Calculated properties

When Ta2C (P-3m1) is measured, a = 3.1, c = 4.93 Å (hexagonal). When α-Ta2C is calculated with optB86b-vdW, the lattice constant a is 3.108 Å and the lattice constant c is 4.939 Å. Measurements on Pd3Si (Pnma) find a = 5.735, b = 7.555, c = 5.26 Å (diffraction, on the paper's own axes). When Fe3C-type Pd3Si is calculated with SCAN, the lattice constant a is 5.805 Å, the lattice constant b is 7.516 Å and the lattice constant c is 5.234 Å. Measurements on CdF2 (Fm-3m) find a = 5.388 Å. When cubic CdF2 is calculated with LAK, the lattice constant a is 5.436 Å. As measured, GaSb (F-43m) has a = 6.09 Å (cubic, single crystal). We ran revPBE+D3 on zinc-blende GaSb [F-43m] and found that its lattice constant a is 6.102 Å. Experiment gives CoSe2 (Pa-3) a = 5.85 Å (C2 (pyrite type)). We ran PBE+U on cubic CoSe2 [Pa-3] and found that its lattice constant a is 5.989 Å. In experiments on YbP (Fm-3m), a = 5.542 Å (rock salt (NaCl type), single crystal, 300 K, X-ray diffraction). When rock salt YbP is calculated with BEEF-vdW, the lattice constant a is 5.671 Å. In the lab, UB4 (P4/mbm) shows a = 7.075, c = 3.979 Å (UB4 type, X-ray diffraction). We ran revTPSS on UB4 [P4/mbm] and found that its lattice constant a is 6.979 Å and its lattice constant c is 3.913 Å. Experiment gives CuBr (F-43m) a = 5.69 Å (γ, 298 K). We ran rev-vdW-DF2 on gamma-CuBr [F-43m] and found that its lattice constant a is 5.676 Å. We ran vdW-DF2 on lorandite (TlAsS2) and found that its lattice constant a is 6.437 Å, its lattice constant b is 12.039 Å, its lattice constant c is 13.194 Å and its cell angle β is 105.81 degrees. When NbC (Fm-3m) is measured, a = 4.477 Å (rock salt). We ran revTPSS on rock-salt NbC [Fm-3m] and found that its lattice constant a is 4.468 Å. In the lab, NaBa4Sb3O12 (Im-3m) shows a = 8.221 Å (cubic). When NaBa4Sb3O12 [Im-3m] is calculated with RPBE, the lattice constant a is 8.495 Å. Experimentally, KBH4 (P42/nmc) has a = 4.7, c = 6.598 Å (10 K, X-ray powder diffraction). When tetragonal KBH4 is calculated with DFT-PBEsol, the lattice constant a is 4.636 Å and the lattice constant c is 6.519 Å. We ran SCAN on Pd2HfGa [Fm-3m] and found that its lattice constant a is 6.337 Å. Experiment gives Cs2TeBr6 (Fm-3m) a = 10.919 Å (cubic). We ran DFT-PBE on vacancy-ordered double perovskite Cs2TeBr6 and found that its lattice constant a is 11.332 Å. In the lab, CdCO3 (R-3c) shows a = 4.92, c = 16.298 Å (calcite type (otavite), 299 K, X-ray diffraction). When otavite (CdCO3) [R-3c] is calculated with DFT-PBE, the lattice constant a is 4.998 Å and the lattice constant c is 16.635 Å. Measurements on CuFeO2 (R-3m) find a = 3.028, c = 17.094 Å (CsCl2I type). When delafossite CuFeO2 is calculated with DFT-r2SCAN, the lattice constant a is 3.030 Å and the lattice constant c is 17.083 Å.